{"formula": "tetragonal ordered Mg0.5Zn0.5Te", "sg": "P-4m2, tetragonal", "xc": "Boltzmann equation in r2SCAN+rVV10", "wave-like tunneling fraction of the lattice thermal conductivity at 300 K from the Boltzmann transport equation with r2SCAN [%]": 0.38, "κL,max/κL,min at 300 K (r2SCAN, BTE)": 1.17, "lattice thermal conductivity along the least conductive direction at 300 K (BTE, r2SCAN) [W/(m·K)]": 10.64, "mean phonon Γ/ω at 300 K (r2SCAN BTE) [%]": 0.93, "direction-averaged lattice thermal conductivity κL at 300 K from dispersion-corrected r2SCAN [W/(m·K)]": 11.8}
{"formula": "Tm6MnSn2S14", "sg": "P3", "xc": "DFT (r2SCAN)", "remark": "4f moments left out; the magnetic order is undecided", "magnetic moment per atom [μ_B/atom]": 0.22}
{"formula": "YAuO2", "sg": "P63/mmc", "xc": "DFT (r2SCAN)", "mean atomic volume [Å³ per atom]": 16.5}
{"formula": "trigonal ordered Mg0.2Zn0.8O", "sg": "P3m1, trigonal", "xc": "Boltzmann equation in r2SCAN", "κL,max/κL,min at 300 K (r2SCAN, BTE)": 1.88, "lattice thermal conductivity along the least conductive direction at 300 K (BTE, r2SCAN) [W/(m·K)]": 19.00, "mean fractional phonon linewidth ⟨Γ/ω⟩ at T = 300 K from r²SCAN [%]": 0.8, "average κL at 300 K (BTE, r2SCAN) [W/(m·K)]": 30.19}
{"formula": "chalcopyrite copper gallium sulfide", "experiment": "highest zone-centre phonon = 372 cm⁻¹ (chalcopyrite, Raman spectroscopy)", "xc": "B3LYP", "remark": "without LO-TO splitting", "highest-frequency Γ mode without LO–TO splitting [1/cm]": 345}
{"formula": "tetragonal Gd4NaS5", "sg": "I4/m, tetragonal", "case": "temperature: 300, mass of: S, mass: 128.0", "xc": "Boltzmann equation in r2SCAN, with S's mass set to 128", "remark": "without scattering by electrons or spins; metallic, and in good metals electrons carry most of the heat; the lattice part leaves out scattering by electrons, so may be too high", "b-axis lattice thermal conductivity at 300 K (BTE, r2SCAN) with the atomic mass of one element changed [W/(m·K)]": 11.79, "phonon thermal conductivity in the c direction at 300 K from the BTE with r2SCAN force constants and one element assigned a different mass [W/(m·K)]": 17.43}
{"formula": "AuInSe2", "sg": "R-3m", "case": "wavelength: 248", "xc": "hybrid DFT (HSE06)", "HSE06 refractive index at 248 nm": 3.09, "optical birefringence at a wavelength of 248 nm based on the HSE06 electronic structure": 0.723}
{"formula": "BeP2N4", "sg": "Fd-3m", "xc": "hybrid DFT (HSE06)", "theoretical band gap Eg [eV]": 5.14}
{"formula": "α-zinc diphosphide", "sg": "P43212, tetragonal", "xc": "phonons at Γ and the response to a field (r2SCAN)", "static permittivity entered in the AMSET transport calculation": 9.9, "effective POP energy [meV]": 32}
{"formula": "tetragonal InZn2AgTe4", "sg": "I-42m, tetragonal", "xc": "strained cells' levels (r2SCAN, without spin-orbit coupling)", "DP constant for holes [eV]": 2.5}
{"formula": "orthorhombic IrY3O", "sg": "Cmcm, orthorhombic", "xc": "DFT (r2SCAN)", "modulus of rigidity [GPa]": 41, "elastic modulus [GPa]": 108}
{"formula": "monoclinic ordered Sr0.25Ca0.75O", "sg": "C2/m, monoclinic", "xc": "r2SCAN+U", "magnetic moment per atom [μ_B/atom]": 0.00}
{"formula": "LiCrGeO4", "sg": "Imma", "xc": "DFT (r2SCAN)", "highest magnetic moment on any atom [μB]": 2.41, "spontaneous magnetization [T]": 0.00, "E(lowest non-FM order) − E(FM) [meV per magnetic atom]": -19}
{"formula": "tetragonal Sr3GeO5", "sg": "P4/ncc, tetragonal", "case": "(1 0 1) surface plane", "xc": "DFT (r2SCAN)", "ionisation energy [eV]": 4.69}
{"formula": "orthorhombic Ti2Zn3O7", "sg": "Cmc21, orthorhombic", "xc": "r2SCAN+rVV10", "calculated density [g/cm³]": 5.54, "E_hull (compound itself excluded from the hull) [meV atom⁻¹]": 56, "crystal binding energy relative to isolated atoms [eV atom⁻¹]": 5.36}
{"formula": "Cs2ZrO3", "sg": "Cmcm", "xc": "PBE0", "total (electronic + ionic) dielectric constant": 16.6}
{"formula": "triclinic AsTeSe2", "sg": "P1, triclinic", "xc": "DFT (r2SCAN)", "magnetic moment per atom [μ_B/atom]": 0.00}
{"formula": "trigonal VZrCl6", "sg": "P-31c, trigonal", "xc": "r2SCAN+U+rVV10", "Γ_4ph/Γ_total of heat-carrying phonons at 300 K (r2SCAN+U, BTE) [%]": 13.0, "phonon mean free path at 50% cumulative lattice thermal conductivity at 300 K (BTE, r2SCAN+U) [nm]": 15.4}
{"formula": "Sc3AgS", "sg": "Pnma", "case": "(201) surface", "xc": "DFT (r2SCAN)", "vacuum work function [eV]": 3.11}
{"formula": "Sm-type lithium", "experiment": "Li (phase not stated): density = 0.55 g/cm³ (single crystal, 175 K)", "xc": "optB86b-vdW", "calculated density [g/cm³]": 0.57, "E_hull (compound itself excluded from the hull) [meV atom⁻¹]": -1, "electronic density of states at the Fermi level N(EF) [per eV per atom]": 0.51}
{"formula": "monoclinic BiNiMg4", "sg": "C2/c, monoclinic", "xc": "DFT (r2SCAN)", "calculated density [g/cm³]": 4.52, "E_hull (compound itself excluded from the hull) [meV atom⁻¹]": 42, "crystal binding energy relative to isolated atoms [eV atom⁻¹]": 2.45, "electronic density of states at the Fermi level N(EF) [per eV per atom]": 0.37}
{"formula": "orthorhombic Bi2CaO5", "sg": "Pbca, orthorhombic", "xc": "hybrid DFT (HSE06)", "theoretical band gap Eg [eV]": 1.72}
{"formula": "cubic InTi3C4", "sg": "Pm-3m, cubic", "xc": "anisotropic Eliashberg theory in r2SCAN", "anisotropic Migdal–Eliashberg critical temperature Tc (r²SCAN, SOC-corrected where applicable) [K]": 1.5}
{"formula": "tetragonal thorium germanate", "sg": "I41/amd, tetragonal", "case": "(1 0 0) surface plane", "xc": "DFT (r2SCAN)", "ionisation energy [eV]": 7.29}
{"formula": "Hf2Se3", "sg": "Cc", "xc": "r2SCAN+rVV10", "formation energy [eV atom⁻¹]": -1.46}
{"formula": "triclinic FeBi2O6", "sg": "P-1, triclinic", "xc": "DFT (r2SCAN)", "highest magnetic moment on any atom [μB]": 1.21, "spontaneous magnetization [T]": 0.00, "E(lowest non-FM order) − E(FM) [meV per magnetic atom]": -12}
{"formula": "chalcopyrite silver gallium telluride", "experiment": "static permittivity = 14.5 (along c, 300 K)", "xc": "DFT (r2SCAN)", "total (electronic + ionic) dielectric constant": 12.3}
{"formula": "Cu2BS3", "sg": "Cmc21", "xc": "DFT (r2SCAN)", "remark": "without scattering by electrons; metallic, and in good metals electrons carry most of the heat; the lattice part leaves out scattering by electrons, so may be too high", "lattice thermal conductivity along the a axis at 300 K from the Boltzmann transport equation with r2SCAN [W/(m·K)]": 5.95, "κph(300 K) parallel to b from the Peierls–Boltzmann equation at the r²SCAN level [W/(m·K)]": 6.91, "c-axis lattice thermal conductivity at 300 K from the Boltzmann transport equation with r2SCAN [W/(m·K)]": 6.67, "direction-averaged phonon thermal conductivity of the isotopically pure crystal at 300 K from the Boltzmann transport equation with r2SCAN [W/(m·K)]": 6.57, "maximum directional lattice thermal conductivity at 300 K from the Boltzmann transport equation with r2SCAN [W/(m·K)]": 6.91}
{"formula": "V12O29", "sg": "C2/m", "xc": "r2SCAN+U", "remark": "the magnetic order is undecided", "highest magnetic moment on any atom [μB]": 0.40, "spontaneous magnetization [T]": 0.05, "absolute spin polarisation at the Fermi level [%]": 99, "E(lowest non-FM order) − E(FM) [meV per magnetic atom]": 0.0}
{"formula": "Hg2Cd2ZnTe5", "sg": "C2", "xc": "DFT (r2SCAN)", "formation energy [eV atom⁻¹]": -0.41}
{"formula": "Ca3ZnTe4", "sg": "P-43m", "xc": "r2SCAN+rVV10", "mean atomic volume [Å³ per atom]": 39.4}
{"formula": "LiAsO3", "sg": "C2/c", "xc": "G0W0 from r2SCAN", "hole Fermi-surface complexity factor from one-shot GW": 2.3, "G0W0 hole effective mass along the lightest direction [mₑ]": 4.10, "G₀W₀ quasiparticle hole mass in the direction of largest mass [mₑ]": 17.14, "assured hole complexity factor (G0W0)": 2.3, "assured hole DOS mass mdh from single-shot GW [mₑ]": 9.13}